Simulation summary

Q: What does HSE06 give for SrCa5Te6 (C2/m)?
A: The theoretical band gap is 2.37 eV.

Q: What does HSE06 give for Ga2Se2Te (I41md) (-1.5% biaxial strain in the (001) plane)?
A: The theoretical band gap is 2.60 eV.

Task: estimate the rSCAN result for intermetallic PdNiSn4 (P4/mmm) (uniaxial strain ∥ [001]: +2.25%).
Answer: theoretical band gap 0.00 eV

Task: estimate the SCAN+rVV10 result for barium vanadium oxide (BaV4O6) (P4/mmm).
Answer: theoretical band gap 0.00 eV

Q: What does PBE0-1/3 give for zirconium titanium sulfide (Zr2TiS6) (P-31m) (P-31m ordered phase, 67% dissimilar pairs)?
A: The theoretical band gap is 2.55 eV.

Q: What does HSE06 give for silver potassium indium oxide (AgKIn2O2) (Cm)?
A: The theoretical band gap is 0.00 eV.

Q: What does HSE06 give for cesium mercury tin sulfide (Cs2HgSnS4) (C2)?
A: The theoretical band gap is 2.87 eV.

Task: estimate the PBEsol result for Bi3SbO2S4 (Cm) (1.5 GPa).
Answer: theoretical band gap 0.96 eV

Q: What does LDA give for PtGe3Ni2Si3 (Amm2) (16 GPa)?
A: The theoretical band gap is 0.00 eV.

Q: What does PBEsol+U give for InNiF3 (Pm-3m)?
A: The theoretical band gap is 1.79 eV.

Task: estimate the DD-PBE0 result for CaSiSeO6 (P312).
Answer: theoretical band gap 6.15 eV

Q: What does HSE06+D3 give for GeH3F2NOS (P-1) (0.5 GPa)?
A: The theoretical band gap is 6.99 eV.

Q: What does PBEsol give for ordered Mg0.25Zn0.75O (Pmc2_1) (applied [010]–[001] shear of +3%)?
A: The theoretical band gap is 1.20 eV.
As measured, Mg0.25Zn0.75O (alloy, P63mc) has a band gap of 3.83 eV (film, optical absorption).

Q: What does r²SCAN give for intermetallic MnAl (Pm-3m) ((001)-plane biaxial strain: +2.4%)?
A: The theoretical band gap is 0.00 eV.

Task: estimate the rev-vdW-DF2 result for tungsten chromium oxide (W3CrO12) (Cm) (remark: doubtful: the cells may differ in a second way, such as a distortion that only some of them made, so their differences needn't come from the stated change).
Answer: theoretical band gap 1.16 eV

Q: What does DD-PBE0 give for C2H4O2SSe (Pc)?
A: The theoretical band gap is 6.00 eV.

Task: estimate the HISS result for YMn3Al3GaO12 (R-3) (parallel spin configuration).
Answer: theoretical band gap 5.40 eV

Task: estimate the PBEsol result for CaSF (C2/m).
Answer: theoretical band gap 2.35 eV

Q: What does PBE0@PBE give for alpha-CdSO4 (Pmn2_1)?
A: The theoretical band gap is 6.00 eV.

Q: What does optB86b-vdW give for ordered Ba0.5Ca0.5TaO3 (P4/mmm) (keeping the BaSrTa2O6 lattice)?
A: The theoretical band gap is 0.00 eV.

Task: estimate the r2SCAN+SOC result for AgIn6Bi (P4/mmm).
Answer: theoretical band gap 0.00 eV

Q: What does PBEsol give for ordered VPtS3Te0.5Se0.5 (P1) (spin polarization neglected)?
A: The theoretical band gap is 0.00 eV.

Task: estimate the HSE06 result for SrBiFeSnO6 (R3) (remark: not the ground state).
Answer: theoretical band gap 3.25 eV

Task: estimate the PBEsol+DMFT result for tantalum vanadium carbide (TaV2C2) (R-3m) ((11-20)-plane biaxial strain: -0.8%).
Answer: theoretical band gap 0.00 eV

Task: estimate the HSE06 result for SnMoSeTe3 (P-6m2).
Answer: theoretical band gap 0.00 eV

Q: What does TASK give for Li3TaNb2Co3Al3 (Imm2) (Imm2 order with 100% unlike pairs)?
A: The theoretical band gap is 0.93 eV.

Q: What does r²SCAN give for barium cadmium selenide (Ba2CdSe3) (Pnma)?
A: The theoretical band gap is 2.13 eV.

Task: estimate the HSE12 result for intermetallic La5ZnPb3 (P6_3/mcm) ((0001)-plane biaxial strain: +1.6%).
Answer: theoretical band gap 0.00 eV

Q: What does HSE06 give for barium tin titanium oxide (Ba2SnTiO6) (Fm-3m)?
A: The theoretical band gap is 4.57 eV.

Task: estimate the B3PW91 result for TlSbSeTe (R3m).
Answer: theoretical band gap 0.76 eV

Q: What does LDA give for CuInSn (C2/m) (on the lattice of AuInSn)?
A: The theoretical band gap is 0.00 eV.

Q: What does WC give for Cd4Hg3S6Se (R3m) (remark: doubtful: the gap is so narrow that the bands may be crossed or inverted)?
A: The theoretical band gap is 0.13 eV.